Calculated properties

When BaPb$_3$ (R-3m) is calculated with PET-MAD-S 1.6 (machine-learned potential), the E$_{form}$ is -0.51 eV atom⁻¹. Measurements on it find a formation enthalpy of -0.455 eV/atom (298 K).
When a 2D form of diphosphorus triselenide (P2$_1$/c) (3-layer-thick film) is calculated with PET-OMAD-S+D3(BJ) (machine-learned potential), the cleavage energy E$_{cl}$ is 0.63 J/m2.
When HfTa2C3 (Immm) is calculated with DFT (PBE), the crystal density is 13.75 g/cc, the mean nearest-neighbour distance is 2.253 Å, the unit-cell parameter a is 3.200 Å, the b is 4.530 Å, the c is 9.604 Å and the average distance d$_{avg}$ from Ta to the 6 nearest atoms is 2.256 Å.
We ran SevenNet-l3i5 (machine-learned potential) on a neutral vacancy on the Mo sublattice (V$_\text{Mo}$) (site 2 of 2) in molybdenum monoarsenide (P6$_3$/mmc) (Mo-rich limit, 32-atom supercell) and found that its ΔE$_f$ is -0.39 eV.
When a neutral Si interstitial in Ge3Si (P-1) (32-atom cell, Ge-rich) is calculated with MACE-MPA-0 (machine-learned potential), the ΔE$_f$ is 3.12 eV.
We ran PET-OMat-S (machine-learned potential) on CoFe (P-6m2) and found that its V/N is 10.0 Å3/atom. Experimentally, CoFe (Pm-3m) has a volume of 11.66 Å³/atom (diffraction).
When Ni$_6$GeSi$_5$ (Pm) is calculated with r2SCAN meta-GGA (remark: doubtful: it includes the strain energy of another functional's geometry), the E$_{form}$ is -0.35 eV atom⁻¹.
We ran DFT-LDA on Al2PAs (R3m) (remark: doubtful: it includes the strain energy of another functional's geometry) and found that its E$_{form}$ is -0.53 eV atom⁻¹.
We ran DFT (PBE) on t-hafnium dioxide and found that its unit-cell parameter a is 3.605 Å, its c is 5.229 Å, its crystal density is 10.29 g/cc, its mean nearest-neighbour distance is 2.081 Å and its minimum atomic pair distance r$_{min}$ is 2.081 Å. When HfO2 (phase not stated) is measured, the density is 10.2 g/cm³.
We ran r2SCAN+D3(BJ)-ATM on a 2D form of NbMoSe$_4$ (Pmma) (3-layer-thick film) and found that its electronic density of states near the Fermi level (within about 0.2 eV) is 0.549 states/eV per atom.
When a (100)-oriented surface of iron diboride (Pnma) (film thickness 7.2 Å) is calculated with LAK (remark: doubtful: it includes the strain energy of another functional's geometry), the specific surface energy is 2.57 J/m2.
When a substitutional Bi impurity at the Ti site (Bi$_\text{Ti}$) (site 2 of 2) in HfWTi$_2$O$_8$ (Cmm2) (substituted fraction x = 1/4) is calculated with DFT (PBEsol), the unit-cell parameter a is 6.749 Å, the b is 6.767 Å, the c is 6.199 Å, the mean dopant–neighbour distance over the 6 closest atoms is 2.281 Å and the relative variation of the volume per atom is 5.955 %.